Simulation summary

Tantalum-site vanadium in MoTaS4 [P-6m2] (1 in every 4 substituted) was studied in PBE+D3(BJ), where its lattice parameter along the a axis equals 3.208 Å, its lattice constant c equals 11.98 Å, its ⟨d⟩ from the doped site to its 6 NNs equals 2.381 Å and its relative change in volume per atom equals -1.442 %.
Within DFT (LDA), AuCu2Sc3Si3 [Amm2] (remark: doubtful: it includes the strain energy of another functional's geometry) is found to have an enthalpy of mixing ΔH_mix from the P31m end members ScCuSi and ScAuSi of -5.413 meV atom⁻¹.
Ag3AsO4 (silver arsenate) [P-43n] was studied in DFT-PBE, where its formation energy per atom equals -0.63 eV atom⁻¹. Experiment gives it a formation enthalpy of -634.29 kJ/mol (298.15 K).
Within DFT-PBEsol, Cu3Au-type Ir3Hf is found to have an atomic volume of 15.1 Å3/atom. As measured, it has a volume of 15.23 Å³/atom (diffraction).
Within SevenNet-0 (machine-learned potential), SiSbAsO7 [P6_3] (remark: doubtful: the cell and its end members may not have kept one structure) is found to have an enthalpy of mixing ΔH_mix from the P63/m end members SiSb2O7 and SiAs2O7 of 8.666 meV atom⁻¹.
Within PBE+D3(BJ), a sheet of SnZrS4 [P2/m] (2 layers thick) is found to have a calculated E_g of 0.22 eV.
Within PET-MAD-S 1.6 (machine-learned potential), ZrSiC2 [P6_3mc] is found to have a formation energy per atom of -0.05 eV atom⁻¹.
TiHf3C2N2 [P4mm] was studied in vdW-DF-C09, where its calculated E_g equals 0.00 eV.